Calculated properties

Nb6Fe7 (R-3m), at 4 GPa by r2SCAN meta-GGA -> N(E) within ~0.4 eV of EF 0.918 states/eV per atom, spin polarization around the Fermi energy 4.25 %, maximum spin magnetic moment on a single atom 2.297 μB
V₂CrMo (P4/mmm) by DFT (PBEsol) -> stiffness matrix element C13 154.9 GPa, stiffness matrix element C33 404.7 GPa, stiffness matrix element C44 49.45 GPa, Poisson's ratio (Hill) 0.361, polycrystalline longitudinal sound velocity 6.489 km s⁻¹, shear sound speed (polycrystalline) 3.027 km s⁻¹
K₃SiH₇ (P4/mbm) by SevenNet-l3i5 (machine-learned potential) -> bulk modulus B 8 GPa
wurtzite InAs (P63mc) by DFT (PBEsol) -> atomic volume 28.2 Å³/atom; vs expt.: InAs (F-43m): volume 27.79 Å³/atom (diffraction)
Hf3Zr3GaBi2 (P-62m), +3% biaxial strain in the (11-20) plane by r2SCAN meta-GGA -> N(E) within ~0.2 eV of EF 0.296 states/eV per atom, ⟨σ∥⟩ (tension positive) 5.160 GPa
SbAs₃Se₂Te₄ (Pm) by rev-vdW-DF2 -> median of the optical transition energies 1.563 eV
Na₂SeO₄ (Cmcm), ε_[010] = -1.5%, uniaxial by PET-OMat-S (machine-learned potential) -> atomic volume 14.4 Å³/atom; vs expt.: unstrained Na2SeO4 (Fddd): volume 13.94 Å³/atom (diffraction)
wurtzite ZnPo by DFT (PBEsol) -> atomic volume 31.0 Å³/atom; vs expt.: ZnPo (F-43m): volume 31.39 Å³/atom (diffraction)
RbAu₂As (Cmcm) by DFT-LDA -> heat of formation -0.23 eV per atom
BaRa2Sc3Si3H3 (R3) by revPBE0 -> computed band-gap energy 2.17 eV
Ge₂Si₅C (P3m1) by r2SCAN meta-GGA -> heat of formation 0.27 eV per atom
HfGeO₄ (I4₁/amd) by DFT (PBEsol) -> atomic volume 11.6 Å³/atom; vs expt.: HfGeO4 (I41/a): volume 10.34 Å³/atom (diffraction)
Ca₂PbBiO₆ (R3) by MACE-MPA-0 (machine-learned potential) -> stiffness matrix element C44 46.75 GPa, Poisson's ratio (Hill) 0.310, polycrystalline longitudinal sound velocity 4.985 km s⁻¹, shear sound speed (polycrystalline) 2.614 km s⁻¹, Debye temperature from elastic wave velocities 353.0 K
Co₄PtCu (P6̄) by DFT (PBEsol) -> softest optical mode frequency at q = 0 (negative if unstable) 135.0 1/cm
URhGa₅ (P4/mmm), ε_[100] = +1.6%, uniaxial by r2SCAN+SOC -> N(E) within ~0.2 eV of EF 0.660 states/eV per atom
YRu₁₂B₆ (R3̄m) by r2SCAN+SOC -> heat of formation -0.25 eV per atom
Cd₂GeO₄ (I4/mmm), in the Pb₂GeO₄ lattice by r2SCAN meta-GGA -> computed band-gap energy 0.00 eV; vs expt.: unstrained Cd2GeO4 (Pnma): band gap 3.15 eV (powder, photoelectrolysis spectra)
ZrNi₂Si₂ (I4/mmm), -1% equibiaxial strain in (100) by DFT (PBEsol) -> N(E) within ~0.2 eV of EF 0.568 states/eV per atom, E_strain 2.678 meV per atom, ⟨σ∥⟩ (tension positive) -3.302 GPa
Ca₂HfTiO₆ (I4/m) by WC (remark: doubtful) -> electron effective mass m* 0.98 m_0
Pb2TeSe6 (P-31m) by rev-vdW-DF2 -> heat of formation -0.09 eV per atom
UAs (P6₃/mmc), NiAs-type starting geometry by r2SCAN meta-GGA (remark: doubtful: the cell isn't fully relaxed) -> heat of formation -0.90 eV per atom; vs expt.: UAs (Fm-3m): formation enthalpy -234.3 kJ/mol (298.15 K, National Bureau of Standards selected thermochemical value)
IrCo₄Ni₂ (R3m), -1% equibiaxial strain in (0001) by r2SCAN meta-GGA -> net magnetic moment μ 1.33 μ_B/atom
B2 PdAl (Pm-3m), +1.6% biaxial strain in the (001) plane by PET-OMAD-S (machine-learned potential) -> atomic volume 14.2 Å³/atom
PbSnO3 (Fd-3m) by DFT-LDA -> N(E) within ~0.4 eV of EF 0.693 states/eV per atom